Simulation summary

Bi2 Cl1 O4 Tb1 in P4/mmm, no. 123 by r²SCAN => shear modulus G 40.5 GPa, modulus of elasticity 103 GPa, Poisson ratio 0.28, ρ$_{calc}$ 8.35 g/cm3, B 69.5 GPa, universal anisotropy 2.0
C24H16Mo3N4O9 in C2 by r²SCAN+rVV10 => minimum H–C interatomic distance 1.08 Å, minimum N–C interatomic distance 1.33 Å, C–C nearest-neighbor distance 1.36 Å, minimum Mo–O interatomic distance 1.71 Å
As4 Co1 Rh3 in Pm, no. 6 by r²SCAN => E$_{form}$ -0.43 eV atom⁻¹
Tl4AtBr3 in Cmmm by HSE06 => calculated E$_g$^dir 2.35 eV, calculated SOC-corrected band gap 1.79 eV, calculated lowest direct energy gap with spin–orbit effects 1.79 eV
Ni6In2C in P4/mmm by r²SCAN (remark: metallic, and in good metals electrons carry most of the heat) => ratio of bulk modulus to shear modulus 2.71, v$_l$ 5.36 km/s, transverse acoustic velocity 2.67 km/s, Debye sound velocity v$_D$ 2.99 km/s, T$_{Debye}$ 390 K, minimum phonon thermal conductivity 1.1 W/(m K)
Ba1 K2 O12 Pu3 in P$\bar{1}$, no. 2 by r²SCAN+U => n(Pu 5f) per atom summed over filled states 4.8, occupied Pu 5f band center relative to the valence band maximum -2.03 eV, n(O 2p) per atom summed over filled states 4.5, occupied O 2p band center relative to the valence band maximum -2.39 eV
Li2MgH4 in Pbam by r²SCAN => electron band mass 0.47 m0
RbMnPuSe3 in P21/m by r²SCAN+rVV10 => calculated E$_g$^dir 0.69 eV, calculated SOC-corrected band gap 0.62 eV
Ca2 O7 Os2 in C2, no. 5 by HSE06 => calculated E$_g$ 1.58 eV; vs experimental value: Ca2 O7 Os2 (Imma): optical gap = 0.24 eV (roughly, a direct gap, at 20 K, by linear extrapolation of optical conductivity, on a polycrystal)
Au1 Cs3 Se2 in R$\bar{3}$c, no. 167 by r²SCAN+rVV10 => E$_{form}$ -1.12 eV atom⁻¹
Ac2CuAlO6 in P4/mmm by r²SCAN => energy offset ΔE to the next same-spin valence band 0.23 eV
haradaite (SrVSi$_2$O$_7$) by r²SCAN+U => ⟨q$_{Bader}$⟩(Sr) 1.69 e, ⟨q$_{Bader}$⟩(V) 2.15 e, ⟨q$_{Bader}$⟩(Si) 3.34 e, ⟨q$_{Bader}$⟩(O) -1.50 e